formula & space group & system & functional & remark & result & lab value \\
\hline
CaBaSb & P4/nmm & - & DFT-PBEsol & - & cell parameter a 4.926 Å; lattice parameter c 8.822 Å; D$_{calc}$ 4.641 g cm⁻³; ⟨d$_{NN}$⟩ 3.327 Å & - \\
Li5PS4Cl2 & Amm2 & - & DFT-PBEsol & - & cell parameter a 7.132 Å; b lattice parameter 10.27 Å; lattice parameter c 5.917 Å; D$_{calc}$ 2.030 g cm⁻³; ⟨d$_{NN}$⟩ 2.218 Å; minimum first-shell coordination distance d$_{min}$ of P 2.054 Å & - \\
Co$_{2}$WHf$_{3}$Ge$_{3}$ & Amm2 & - & DFT (r2SCAN) & - & cell parameter a 3.675 Å; b lattice parameter 11.25 Å; lattice parameter c 6.809 Å; D$_{calc}$ 12.45 g cm⁻³; ⟨d$_{NN}$⟩ 2.530 Å & - \\
C8H20Cu2I2N4S4 & P-1 & at 1 GPa & r2SCAN+D3(BJ) & doubtful: the cell may not be fully relaxed & cell parameter a 7.203 Å; b lattice parameter 7.837 Å; lattice parameter c 9.011 Å & C8H20Cu2I2N4S4 (P-1): a = 7.429, b = 8.076, c = 9.614 Å (single crystal, 296 K, single-crystal X-ray diffraction, on the paper's own axes) \\
Ga2TeSe & Ima2 & - & hybrid DFT (HSE06) & - & cell parameter a 6.465 Å; b lattice parameter 7.996 Å; lattice parameter c 8.055 Å; D$_{calc}$ 5.520 g cm⁻³; ⟨d$_{NN}$⟩ 2.684 Å; minimum first-shell coordination distance d$_{min}$ of Se 2.431 Å & - \\
SRO & Imma & - & DFT (r2SCAN) & - & cell parameter a 5.535 Å; b lattice parameter 7.825 Å; lattice parameter c 5.630 Å; D$_{calc}$ 6.447 g cm⁻³; ⟨d$_{NN}$⟩ 2.088 Å; minimum first-shell coordination distance d$_{min}$ of Ru 1.987 Å & SrRuO3 (orthorhombic, Pnma): density 6.484 g/cm³ \\
orthorhombic barium metasilicate & - & - & DFT (r2SCAN) & - & cell parameter a 4.587 Å; b lattice parameter 5.617 Å; lattice parameter c 12.48 Å; D$_{calc}$ 4.410 g cm⁻³; ⟨d$_{NN}$⟩ 1.820 Å; minimum first-shell coordination distance d$_{min}$ of Ba 2.625 Å & a = 4.58, b = 5.611, c = 12.431 Å (XRD, on the paper's own axes), density 4.4 g/cm³ \\
Zn2SiO4 & I-42d & - & hybrid DFT (HSE06) & - & cell parameter a 7.045 Å; lattice parameter c 6.479 Å; D$_{calc}$ 4.604 g cm⁻³; ⟨d$_{NN}$⟩ 1.733 Å; minimum first-shell coordination distance d$_{min}$ of Zn 1.974 Å; distance from Zn to its farthest first-shell neighbor 1.977 Å & a = 7.007, c = 6.464 Å (diffraction structure refinement); Zn2SiO4 (willemite, R-3): density 4.04 g/cm³ (specific gravity of natural mineral) \\
AlGa$_{2}$As$_{3}$ & I$\bar{4}$m2 & +1.2% biaxial strain in the (001) plane & DFT (r2SCAN) & - & cell parameter a 4.061 Å; lattice parameter c 16.80 Å; D$_{calc}$ 4.688 g cm⁻³; ⟨d$_{NN}$⟩ 2.465 Å; minimum first-shell coordination distance d$_{min}$ of Al 2.463 Å; distance from Al to its farthest first-shell neighbor 2.463 Å & - \\
Mo$_{2}$V$_{2}$Se$_{3}$Te$_{5}$ & Cm & at 8 GPa & r2SCAN+rVV10 & - & cell parameter a 25.72 Å; b lattice parameter 3.370 Å; lattice parameter c 5.866 Å; D$_{calc}$ 7.839 g cm⁻³; ⟨d$_{NN}$⟩ 2.530 Å; mean distance d$_{avg}$ of the 6 nearest atoms from the V site 2.572 Å & - \\
In$_{4}$AuNi & P4/mmm & - & DFT (r2SCAN) & - & cell parameter a 4.435 Å; lattice parameter c 6.572 Å; D$_{calc}$ 9.185 g cm⁻³; ⟨d$_{NN}$⟩ 2.709 Å & - \\
Ca2TiSnPN3 & Pm & - & hybrid DFT (HSE06) & - & cell parameter a 6.154 Å; b lattice parameter 3.289 Å; lattice parameter c 6.274 Å; D$_{calc}$ 4.478 g cm⁻³; ⟨d$_{NN}$⟩ 2.182 Å; ∠(a, c) of the conventional cell 111.0 degrees & - \\
Cr2W5 & C2/m & -2.4% biaxial strain in the (010) plane & DFT (r2SCAN) & - & cell parameter a 9.513 Å; b lattice parameter 3.152 Å; lattice parameter c 6.750 Å; D$_{calc}$ 16.97 g cm⁻³; ⟨d$_{NN}$⟩ 2.624 Å; minimum first-shell coordination distance d$_{min}$ of W 2.612 Å & - \\
VNi & P4/mmm & -0.5% uniaxial strain along [001] & DFT (r2SCAN) & - & cell parameter a 2.506 Å; lattice parameter c 3.691 Å; D$_{calc}$ 7.856 g cm⁻³; ⟨d$_{NN}$⟩ 2.506 Å; minimum first-shell coordination distance d$_{min}$ of Ni 2.506 Å; distance from Ni to its farthest first-shell neighbor 2.558 Å & - \\
MoWO$_{6}$ & R3m & - & hybrid DFT (HSE06) & - & cell parameter a 5.388 Å; lattice parameter c 13.35 Å; D$_{calc}$ 5.577 g cm⁻³; ⟨d$_{NN}$⟩ 1.763 Å; minimum first-shell coordination distance d$_{min}$ of Mo 1.753 Å; distance from Mo to its farthest first-shell neighbor 1.753 Å & - \\
wolframite-type InVO4 & P2/c & +1.6% biaxial strain in the (001) plane & DFT (r2SCAN) & - & cell parameter a 4.821 Å; b lattice parameter 5.726 Å; lattice parameter c 4.885 Å; D$_{calc}$ 5.662 g cm⁻³; ⟨d$_{NN}$⟩ 1.843 Å; minimum first-shell coordination distance d$_{min}$ of O 1.750 Å & unstrained InVO4 (phase not stated): density 4.61 g/cm³ (crystalline phase) \\
Ag5Ga3 & C2/m & - & DFT (r2SCAN) & - & cell parameter a 12.55 Å; b lattice parameter 2.889 Å; lattice parameter c 9.483 Å; D$_{calc}$ 9.182 g cm⁻³; ⟨d$_{NN}$⟩ 2.826 Å; ∠(a, c) of the conventional cell 128.1 degrees & - \\
C$_{14}$H$_{14}$Cl$_{2}$N$_{2}$O$_{4}$Pt & C2/c & at 1.5 GPa & HSE06+D3 & - & cell parameter a 13.17 Å; b lattice parameter 7.978 Å; lattice parameter c 14.21 Å; D$_{calc}$ 2.424 g cm⁻³; ⟨d$_{NN}$⟩ 1.230 Å; minimum first-shell coordination distance d$_{min}$ of N 1.339 Å & C14H14Cl2N2O4Pt (C2/c): a = 13.056, b = 8.203, c = 15.312 Å (single crystal, 150 K, single-crystal X-ray diffraction, on the paper's own axes) \\
Au$_{3}$Cu$_{5}$Co$_{2}$Fe$_{2}$ & Cm & -1.5% biaxial strain in the (001) plane & DFT-PBEsol & - & cell parameter a 6.944 Å; b lattice parameter 7.642 Å; lattice parameter c 5.972 Å; D$_{calc}$ 12.46 g cm⁻³; ⟨d$_{NN}$⟩ 2.472 Å; minimum first-shell coordination distance d$_{min}$ of Co 2.337 Å & - \\
TiTa2VS8 & P2/m & - & r2SCAN+D3(BJ) & - & cell parameter a 5.861 Å; b lattice parameter 3.372 Å; lattice parameter c 11.59 Å; D$_{calc}$ 5.201 g cm⁻³; ⟨d$_{NN}$⟩ 2.425 Å; ∠(a, c) of the conventional cell 90.08 degrees & - \\
Hg2Cd3S4Te & R3m & - & DFT (r2SCAN) & - & cell parameter a 4.263 Å; lattice parameter c 52.34 Å; D$_{calc}$ 6.013 g cm⁻³; ⟨d$_{NN}$⟩ 2.577 Å; minimum first-shell coordination distance d$_{min}$ of Hg 2.541 Å; distance from Hg to its farthest first-shell neighbor 2.839 Å & - \\
Ga$_{4}$Zr$_{3}$ & Immm & +0.5% biaxial strain in the (001) plane & DFT (r2SCAN) & - & cell parameter a 3.841 Å; b lattice parameter 3.929 Å; lattice parameter c 17.42 Å; D$_{calc}$ 6.980 g cm⁻³; ⟨d$_{NN}$⟩ 2.591 Å; minimum first-shell coordination distance d$_{min}$ of Zr 2.797 Å & - \\
MgZrPd2 & Cmmm & - & DFT (r2SCAN) & - & cell parameter a 6.669 Å; b lattice parameter 13.56 Å; lattice parameter c 3.056 Å; D$_{calc}$ 7.894 g cm⁻³; ⟨d$_{NN}$⟩ 2.813 Å; minimum first-shell coordination distance d$_{min}$ of Zr 2.834 Å & - \\
Ag2AlGaSe4 & I-4 & -1.6% biaxial strain in the (001) plane & DFT (r2SCAN) & - & cell parameter a 5.909 Å; lattice parameter c 11.22 Å; D$_{calc}$ 5.327 g cm⁻³; ⟨d$_{NN}$⟩ 2.458 Å; minimum first-shell coordination distance d$_{min}$ of Ga 2.417 Å; distance from Ga to its farthest first-shell neighbor 2.417 Å & - \\
Sn$_{4}$Ru$_{6}$Pd & P3m1 & - & DFT-PBEsol & - & cell parameter a 4.393 Å; lattice parameter c 10.86 Å; D$_{calc}$ 10.87 g cm⁻³; ⟨d$_{NN}$⟩ 2.613 Å; minimum first-shell coordination distance d$_{min}$ of Sn 2.552 Å; distance from Sn to its farthest first-shell neighbor 3.015 Å & - \\
SnHgAg$_{2}$S$_{2}$Se$_{2}$ & P1 & - & DFT (r2SCAN) & - & cell parameter a 5.874 Å; b lattice parameter 5.905 Å; lattice parameter c 7.346 Å; D$_{calc}$ 5.971 g cm⁻³; ⟨d$_{NN}$⟩ 2.508 Å & - \\
In$_{7}$GaAs$_{4}$Bi$_{4}$ & Pm & - & DFT (r2SCAN) & - & cell parameter a 7.806 Å; b lattice parameter 4.504 Å; lattice parameter c 15.02 Å; D$_{calc}$ 6.415 g cm⁻³; ⟨d$_{NN}$⟩ 2.700 Å; ∠(a, c) of the conventional cell 100.0 degrees & - \\
C4H16Cl4FeN2 & P21/c & at 1 GPa & r2SCAN+D3(BJ) & - & cell parameter a 7.552 Å; b lattice parameter 10.84 Å; lattice parameter c 15.07 Å; D$_{calc}$ 1.726 g cm⁻³; ⟨d$_{NN}$⟩ 1.281 Å; minimum first-shell coordination distance d$_{min}$ of Fe 2.266 Å & - \\
VZnGa & P63/mmc & at 1.5 GPa & DFT-PBEsol & - & cell parameter a 4.174 Å; lattice parameter c 5.438 Å; D$_{calc}$ 7.530 g cm⁻³; ⟨d$_{NN}$⟩ 2.513 Å; minimum first-shell coordination distance d$_{min}$ of Zn 2.410 Å; distance from Zn to its farthest first-shell neighbor 2.767 Å & - \\
ZnCd$_{5}$Se$_{5}$Te & Pmm2 & - & DFT (r2SCAN) & - & cell parameter a 4.321 Å; b lattice parameter 4.341 Å; lattice parameter c 18.44 Å; D$_{calc}$ 5.520 g cm⁻³; ⟨d$_{NN}$⟩ 2.632 Å & - \\
InPt$_{2}$Zr & P4$_{2}$/mmc & - & DFT (r2SCAN) & doubtful: the k-mesh, or the interpolation on it, may be too coarse & cell parameter a 6.682 Å; lattice parameter c 6.614 Å & - \\
SnMnAgTlBr$_{6}$ & R3 & - & DFT (r2SCAN) & - & cell parameter a 7.533 Å; lattice parameter c 19.07 Å; D$_{calc}$ 5.130 g cm⁻³; ⟨d$_{NN}$⟩ 2.784 Å & - \\